Q: What does rMS-RPBEl give for Al1 C4 Cs2 O12 Sc1 in #2?
A: The mean atomic volume is 15 Å3/atom.

Q: What does r²SCAN give for Ge1 Ru3 Si2 Zr3 in #189 (ordering with P-62m symmetry, 42% of pairs unlike)?
A: The mean atomic volume is 16 Å3/atom.

Task: estimate the r2SCAN+D3(BJ) result for C₂H₄As₄ in #9.
Answer: mean atomic volume 16 Å3/atom

Task: estimate the SevenNet-0 (machine-learned potential) result for O6 Sc1 Sr2 Ta1 in #123.
Answer: mean atomic volume 14 Å3/atom

Q: What does HSE06+D3 give for C₃₀H₁₂O₄ in #2 (pressurized to 6 GPa)?
A: The mean atomic volume is 8 Å3/atom.
Experimentally, C30H12O4 (P-1) at ambient pressure has a volume of 9.64 Å³/atom (100 K, diffraction).

Q: What does PBEsol give for Al1 Cu1 V1 in #129 ((100) biaxial strain, ε = -1%)?
A: The mean atomic volume is 13 Å3/atom.

Q: What does PBEsol give for Nb3 Ta8 in #12 ((001) biaxial strain, ε = -2%)?
A: The mean atomic volume is 17 Å3/atom.

Q: What does HSE06 give for Rh1 Sn1 Te1 in #14 (pressurized to 0.5 GPa)?
A: The mean atomic volume is 22 Å3/atom.

Task: estimate the PBEsol+D3(BJ) result for C1 Cl1 N1 in #59 (pressurized to 3 GPa).
Answer: mean atomic volume 15 Å3/atom
In experiments on C1 Cl1 N1 (Pmmn) at ambient pressure, the volume is 21.63 Å³/atom (diffraction).

Task: estimate the PBEsol result for Ta3VCo2 in Fmm2.
Answer: mean atomic volume 14 Å3/atom

Q: What does revTPSS give for Al1 Co1 Nb1 Ni1 in #216 ((001) biaxial strain, ε = -1.5%)?
A: The mean atomic volume is 13 Å3/atom.

Q: What does PBEsol give for Al5 Co1 Ni1 Ta1 in #25?
A: The mean atomic volume is 14 Å3/atom.

Task: estimate the r²SCAN result for CrPt12Zn3 in P4/mmm.
Answer: mean atomic volume 15 Å3/atom

Task: estimate the HSE06 result for Co1 Ga5 Hf1 in #123.
Answer: mean atomic volume 16 Å3/atom

Q: What does HISS give for Au2 Ni1 Sn1 in #160?
A: The mean atomic volume is 18 Å3/atom.

Task: estimate the PBEsol result for As2 B7 Bi3 Sb2 in #160.
Answer: mean atomic volume 18 Å3/atom

Q: What does r²SCAN give for hexagonal close-packed titanium?
A: The mean atomic volume is 17 Å3/atom.
Measurements on it find a volume of 17.66 Å³/atom (diffraction).

Q: What does vdW-DF2 give for C₂H₃P in #36?
A: The mean atomic volume is 14 Å3/atom.

Q: What does r²SCAN give for Al5 Co4 Mo1 in #123 ((001) biaxial strain, ε = -1.2%)?
A: The mean atomic volume is 12 Å3/atom.

Q: What does PBEsol give for Mo5 Nb1 Ti1 in #42 (+0.5% axial strain in the [010] direction)?
A: The mean atomic volume is 16 Å3/atom.

Task: estimate the r²SCAN result for Co1 In6 La1 in #123.
Answer: mean atomic volume 24 Å3/atom

Q: What does HSE06 give for TaNbCo6 in Pmm2?
A: The mean atomic volume is 13 Å3/atom.

Q: What does PBEsol give for Ca1 In1 Si1 in #194 (pressurized to 2 GPa)?
A: The mean atomic volume is 21 Å3/atom.

Q: What does r²SCAN give for Hf2 Nb1 Si4 Ta1 in #47?
A: The mean atomic volume is 16 Å3/atom.